Computed values

When LiAlGe (space group F-43m) is calculated with GGA-PBEsol, the electronic density of states near the Fermi level (within about 0.2 eV) is 0.032 states/eV per atom, the VRH shear modulus G is 51.03 GPa, the Hill Young's modulus EH is 119.3 GPa, the stiffness matrix element C11 is 119.9 GPa, the stiffness matrix element C12 is 30.27 GPa and the stiffness matrix element C44 is 55.65 GPa.
We ran RPBE on Sc2BiAlO6 (space group R3) (on the lattice of Sc2InAlO6) and found that its calculated band gap Eg is 2.84 eV.
We ran r²SCAN on CrNbO4 (chromium orthoniobate) (space group Cmcm) (remark: not the ground state) and found that its ΔEf is -2.62 eV atom⁻¹.
We ran GGA-PBE on NbPF (space group Cmmm) (remark: doubtful: it includes the strain energy of another functional's geometry) and found that its ΔEf is -1.14 eV atom⁻¹.
We ran r²SCAN on Zr2PtNiSn2 (space group R3m) (+1.5% uniaxial strain along [1-100]) (remark: doubtful) and found that its effective mass of electrons is 0.91 m_0.
We ran GGA-PBE on CdPt2 (space group Fd-3m) (remark: doubtful) and found that its electronic density of states near the Fermi level (within about 0.2 eV) is 0.769 states/eV per atom.
When Ag2GaVTe4 (space group I-4) (+1% uniaxial strain along [001]) is calculated with LDA, the largest local magnetic moment (spin contribution) is 1.786 μB, the E_strained − E_unstrained is 0.215 meV atom⁻¹ and the σ_uniaxial (tensile > 0) is 0.249 GPa.
When HfTi3Ge2Si6 (space group P2) is calculated with MACE-MPA-0 (machine-learned potential), the cell volume per atom is 15.1 Å³/atom.
When HfNiSb (space group Pnma) is calculated with GGA-PBE, the net spin moment is 0.00 μB/atom.
We ran LDA on TiPt4Te6Se4 (space group P3m1) and found that its electronic density of states near the Fermi level (within about 0.4 eV) is 0.391 states/eV per atom.
We ran r²SCAN on Al4PAs2Sb (space group Cm) (remark: doubtful) and found that its effective mass of electrons is 0.33 m_0.
When Zr2PtAg (space group P4/mmm) is calculated with RPBE, the cell volume per atom is 20.0 Å³/atom.
When Sr6CN2S (space group P4/mmm) is calculated with r²SCAN, the reciprocal of the direction-averaged inverse hole effective mass is 0.251 m_0.
When La4PdNiO8 (space group C2/m) (at 3 GPa) is calculated with GGA-PBE (remark: not the ground state), the cell volume per atom is 14.4 Å³/atom.
When GeSiN2O (space group Cm) (-0.75% biaxial strain in the (100) plane) is calculated with PET-MAD-S 1.6 (machine-learned potential), the cell volume per atom is 12.7 Å³/atom.
We ran r²SCAN on RbCuTiN2 (space group P-4m2) (+1.5% uniaxial strain along [100]) and found that its calculated band gap Eg is 0.91 eV.
We ran GGA-PBEsol on Li2ZrWO6 (space group R3) (-1.5% biaxial strain in the (0001) plane, other dimensions held) and found that its reciprocal of the direction-averaged inverse hole effective mass is 2.136 m_0, its E_strained − E_unstrained is 4.692 meV atom⁻¹ and its average of the two in-plane principal stresses (tension taken as positive) is -4.208 GPa.
When MgZnSe2 (space group R-3m) is calculated with GGA-PBE, the unit-cell edge length a is 3.850 Å, the length of lattice vector c is 18.84 Å, the density ρ is 5.100 g/cc, the mean nearest-neighbour distance is 2.707 Å, the d_min(Mg–first shell) is 2.751 Å and the longest Mg–neighbour distance in the first coordination sphere is 2.751 Å.
We ran LDA on ZnSiN2 (zinc silicon nitride) (space group P2_1/c) (-1% biaxial strain in the (001) plane) and found that its E_strained − E_unstrained is 2.350 meV atom⁻¹ and its average of the two in-plane principal stresses (tension taken as positive) is -3.616 GPa.
When Zr3TiO8 (space group P-4m2) is calculated with MACE-MPA-0 (machine-learned potential), the cell volume per atom is 11.4 Å³/atom.
When AgPbN (space group P6_3mc) is calculated with PET-OMat-S (machine-learned potential), the ΔEf is 0.71 eV atom⁻¹.
When TaMoSeTe3 (space group P-3m1) is calculated with LDA (VWN) (remark: doubtful), the electronic density of states near the Fermi level (within about 0.4 eV) is 0.462 states/eV per atom.
We ran MACE-MPA-0 (machine-learned potential) on In5NP4 (space group R3m) and found that its lowest zone-centre optic mode frequency (negative when imaginary) is 38.24 cm-1.
In experiments on unstrained CaCH2O3Cl (C2/m), the volume is 11.88 Å³/atom (diffraction). When novgorodovaite (CaCH2O3Cl) (-1% biaxial strain in the (001) plane) is calculated with GGA-PBEsol, the cell volume per atom is 11.4 Å³/atom.
When Mn6AlGaC2 (space group P4/mmm) is calculated with SevenNet-0 (machine-learned potential), the cell volume per atom is 11.1 Å³/atom.
We ran GGA-PBE on Ti2Si3C5 (space group P3m1) (at 8 GPa) and found that its reciprocal of the direction-averaged inverse hole effective mass is 1.627 m_0.
When Cs2ScTlCl6 (space group Fm-3m) is calculated with HSE06, the calculated band gap Eg is 4.55 eV.
We ran GGA-PBE on Cs2Cu2Cl3I3 (space group Cm) (remark: doubtful) and found that its net spin moment is 0.08 μB/atom.
We ran GGA-PBEsol on In5AlP4As2 (space group P3m1) (-1% biaxial strain in the (0001) plane) and found that its calculated direct band gap is 0.412 eV.
We ran GGA-PBEsol on beta-trisilicon tetranitride and found that its energy relative to the Fd-3m phase is -76.78 meV atom⁻¹.
Experiment gives unstrained YTaO4 (phase not stated) an optical gap of 5.0 eV (luminescence excitation spectrum). When YTaO4 (space group P21) (+0.5% biaxial strain in the (010) plane) is calculated with GGA-PBEsol, the calculated band gap Eg is 3.07 eV.
When Au4MnO4 (space group I-42m) is calculated with PBE+rVV10L, the net spin moment is 0.08 μB/atom.